Simulation summary

Q: What does DFT-PBEsol give for Li2SrS2 (No. 164)?
A: The volume is 20 Å³/atom.

Task: estimate the r²SCAN+D3(BJ) result for Be4SO3 (No. 38) (ε_biax = +1% in the (001) plane).
Answer: volume 9 Å³/atom

Task: estimate the DFT-r2SCAN result for SrScAgS3 (No. 63).
Answer: volume 21 Å³/atom

Q: What does HISS give for BaPtAu4 (No. 65)?
A: The volume is 22 Å³/atom.

Task: estimate the DFT-HSE06 result for beta-barium fluorozirconate (ε_biax = -1.5% in the (001) plane).
Answer: volume 15 Å³/atom
In the lab, unstrained BaZrF6 (Cmme) shows a volume of 15.02 Å³/atom (293 K, diffraction).

Q: What does SevenNet-0 (machine-learned potential) give for Ti4CuAg (Cmmm)?
A: The volume is 16 Å³/atom.

Q: What does HSEsol give for Au3Cu2Ag (No. 12)?
A: The volume is 15 Å³/atom.

Task: estimate the DFT-PBEsol result for Pb2MgSnSe4 (No. 10).
Answer: volume 26 Å³/atom

Task: estimate the r²SCAN-L result for hcp Fe (P63/mmc) (+0.75% biaxial strain in the (11-20) plane).
Answer: volume 10 Å³/atom
Measurements on unstrained Fe (Im-3m) find a volume of 11.76 Å³/atom (298 K, diffraction).

Q: What does SevenNet-0 (machine-learned potential) give for VW (Amm2)?
A: The volume is 15 Å³/atom.

Task: estimate the DFT-r2SCAN result for BaCdAu2Zn (F222).
Answer: volume 24 Å³/atom

Task: estimate the PET-MAD-S 1.6 (machine-learned potential) result for NbV5Ir2 (No. 115).
Answer: volume 14 Å³/atom

Task: estimate the PET-OMAD-S (machine-learned potential) result for Bi2ScAlO6 (No. 146) (ε_biax = +1.5% in the (0001) plane).
Answer: volume 12 Å³/atom

Q: What does PET-OMat-S (machine-learned potential) give for Nb2MoZn (No. 123)?
A: The volume is 17 Å³/atom.

Q: What does r²SCAN+SOC give for HfW3 (No. 123)?
A: The volume is 17 Å³/atom.

Task: estimate the DFT-r2SCAN result for YLuB2 (P-1).
Answer: volume 18 Å³/atom